DFT results

Within DFT (PBE), α-cristobalite SiO2 [P43212] (remark: without LO-TO splitting) is found to have a highest-frequency Γ mode without LO–TO splitting of 1173 cm-1. Experiment gives SiO2 (P43212) a highest zone-centre phonon of 1196 cm⁻¹ (powder, infrared spectroscopy).
Within PET-OMat-S (machine-learned potential), Th3Ge2 [P4/mbm] (-1.5% biaxial strain in the (001) plane) (remark: without LO-TO splitting) is found to have a highest-frequency Γ mode without LO–TO splitting of 180 cm-1.
marcasite FeS2 [Pnnm] was studied in DFT (PBE) (remark: without LO-TO splitting), where its highest-frequency Γ mode without LO–TO splitting equals 463 cm-1. When it is measured, the highest zone-centre phonon is 455 cm⁻¹ (Raman scattering).
w-boron nitride [P6₃mc, No. 186] (+0.75% isotropic strain within the (0001) plane) was studied in PET-OMAD-S (machine-learned potential) (remark: without LO-TO splitting), where its highest-frequency Γ mode without LO–TO splitting equals 1116 cm-1. Experimentally, unstrained BN (hexagonal layered (h-BN), P63/mmc) has a highest zone-centre phonon of 1365 cm⁻¹ (powder, Raman spectroscopy).